DFT results

With PET-MAD-S 1.6 (machine-learned potential), we obtain for Sc2Ga in P63/mmc (remark: without LO-TO splitting) a highest Γ-point phonon frequency of 260 1/cm.

Calculations on cubic zirconia in Fm-3m with r2SCAN (remark: without LO-TO splitting) yield a highest Γ-point phonon frequency of 575 1/cm. Measurements on ZrO2 (monoclinic, P21/c) find a highest zone-centre phonon of 753 cm⁻¹ (powder, Raman spectroscopy).

Calculations on Ba2HfO4 in I4/mmm (at 12 GPa) with PBE (remark: without LO-TO splitting) yield a highest Γ-point phonon frequency of 611 1/cm.

Calculations on Mg4Sb2Se in P4/mmm with LDA (remark: without LO-TO splitting) yield a highest Γ-point phonon frequency of 282 1/cm.